Cs2HfF6 in P-3m1 was studied in MACE-MPA-0 (machine-learned potential), where its cell volume per atom equals 21 Å3/atom. As measured, it has a volume of 19.65 Å³/atom (diffraction).